vaterite calcium carbonate (Ama2 model), P = 2.5 GPa
functional: PBE
lowest zone-centre optic mode frequency (negative when imaginary): 95.17 1/cm
average electronic part of the relative permittivity: 2.781
orientationally averaged refractive index in the long-wavelength limit: 1.668
lab value: CaCO3 (R-3c) at ambient pressure: electronic permittivity 2.63 (in the basal plane, infrared reflectance); CaCO3 (calcite) at ambient pressure: refractive index 1.658 (at 589 nm, one index of a birefringent crystal)

Ga4InAlP4As2 in Cm, ε_biax = -1% in the (100) plane
functional: PBE+D4
hole eff. mass (directional harmonic avg.): 0.204 m_0

Ag4ScMg3 in Im-3m
functional: vdW-DF-C09
remark: doubtful: it includes the strain energy of another functional's geometry
enthalpy of formation: -0.22 eV per atom

gamma-Li3AsO4 in Pnma, +1.5% biaxial strain in the (001) plane, other dimensions held
functional: SevenNet-0+D3(BJ) (machine-learned potential)
energy difference ΔE with respect to the unstrained lattice: 2.538 meV/atom
average in-plane stress (σ_xx + σ_yy)/2 (tensile > 0): 2.409 GPa

ordered Ga0.5Al0.5Sb in R3m
functional: PET-OMat-S (machine-learned potential)
V/N: 30.1 Å³/atom

NiAs-type manganese arsenide
functional: PBE
V/N: 16.0 Å³/atom
lab value: MnAs (Pnma): volume 16.73 Å³/atom (diffraction)

ordered PbS0.75Se0.125Te0.125 in R-3m, -1.5% [0001] uniaxial strain, lateral dimensions fixed
functional: WC
remark: doubtful: the gap is so narrow that the bands may be inverted
hole eff. mass (directional harmonic avg.): 0.108 m_0

hexagonal dinickel silicide
functional: PBEsol
V/N: 10.6 Å³/atom
lab value: volume 10.51 Å³/atom (diffraction)

In5NP3As in P1, P1 order
functional: PET-OMat-S (machine-learned potential)
enthalpy of formation: -0.11 eV per atom

SnGeHfSiO8 in Imm2
functional: SevenNet-l3i5 (machine-learned potential)
lowest zone-centre optic mode frequency (negative when imaginary): 68.43 1/cm

ZnAu3Mg2 in R-3m
functional: PBE
crystal density: 10.50 g/cm³
average nearest-neighbor distance ⟨d_NN⟩: 2.749 Å
unit-cell parameter a: 5.595 Å
lattice parameter c: 12.34 Å
mean distance d_avg of the 6 nearest atoms from the Au site: 2.736 Å

K2TaNbO6 in Pm, -3% biaxial strain in the (001) plane
functional: PBE
m_e*: 0.40 m_0

AgLi3Ce2 in R-3m
functional: MACE-MPA-0 (machine-learned potential)
V/N: 22.3 Å³/atom

In5P4As in I-4m2
functional: PBE
unit-cell parameter a: 4.249 Å
lattice parameter c: 29.98 Å
crystal density: 4.744 g/cm³
average nearest-neighbor distance ⟨d_NN⟩: 2.594 Å
minimum first-shell coordination distance d_min of In: 2.587 Å
maximum first-shell bond length around indium: 2.651 Å

GaSc4N5 in I4/m
functional: PBEsol
elastic stiffness constant C13: 121.6 GPa
elastic stiffness constant C33: 388.8 GPa
elastic stiffness constant C44: 160.3 GPa
Poisson's ratio (Hill): 0.227
v_L (polycrystal): 9.065 km/s
transverse sound velocity v_t of the polycrystalline aggregate: 5.389 km/s

TaGe in P63/mmc
functional: PBE
lowest zone-centre optic mode frequency (negative when imaginary): 33.78 1/cm

GaInS3 in P63/mmc
functional: r2SCAN
enthalpy of formation: -0.67 eV per atom

PbSiGe2 in R3m
functional: SevenNet-0 (machine-learned potential)
remark: doubtful: it relaxed to a cell whose proportions differ from the given one's by over 8%
bulk elastic modulus: 41 GPa

InF3 in Pm-3m
functional: PBEsol
calculated direct gap E_g,dir: 4.374 eV
lab value: InF3 (R-3c): band gap 8.2 eV

K3SI in R3
functional: PBE
enthalpy of formation: -1.22 eV per atom

Al3Cu2Rh in Fmm2
functional: PET-OMat-S (machine-learned potential)
V/N: 14.1 Å³/atom

Ga2AlP3 in Cmc21, Cmc21 order with 33% unlike pairs
functional: r2SCAN
remark: doubtful: it includes the strain energy of another functional's geometry
E_rel (reference: Cmc21 ordering, 44% unlike pairs): -0.484 meV/atom

CaTiCl5 in C2/c, -0.75% uniaxial strain along [001]
functional: PET-OMat-S (machine-learned potential)
V/N: 27.3 Å³/atom

Al2PdLi in Fm-3m
functional: WC
V/N: 14.0 Å³/atom
lab value: volume 13.81 Å³/atom (diffraction)